{"compound": "Cs2Zn3N2S", "space_group": "P6/mmm", "method": "HSE06@PBE", "calculated min. direct gap [eV]": 0.989}
{"compound": "ordered Hf0.5Zr0.5N", "space_group": "Pmma", "system": "(010) in-plane biaxial strain of -1.2%", "method": "r2SCAN", "cell volume per atom [Å³/atom]": 12}
{"compound": "Ti3TaN4", "space_group": "P-3m1", "method": "RPBE", "remark": "doubtful: it includes the strain energy of another functional's geometry", "formation energy per atom [eV per atom]": -1.1}
{"compound": "AlAsO4", "space_group": "P3121", "system": "+0.8% [0001] uniaxial strain", "method": "PBE", "cell volume per atom [Å³/atom]": 15, "lab value": "unstrained AlAsO4 (P3121): volume 13.66 Å³/atom (diffraction)"}
{"compound": "ordered Hf0.25Ti0.75O2", "space_group": "P2/m", "method": "PBEsol+U", "remark": "doubtful", "CBM effective mass [m_e]": 0.89}
{"compound": "Al4CuPd", "space_group": "P4/mmm", "method": "PBE", "formation energy per atom [eV per atom]": -0.3}
{"compound": "SrBaOS", "space_group": "P4/mmm", "method": "MACE-MPA-0+D3(BJ) (machine-learned potential)", "bulk modulus B_0 [GPa]": 55}
{"compound": "InCuOTe", "space_group": "Pmm2", "method": "r2SCAN", "electronic DOS in a window of about ±0.2 eV centered on the Fermi energy [states/eV per atom]": 0.285, "⟨v_F⟩ [10⁵ m/s]": 4.097}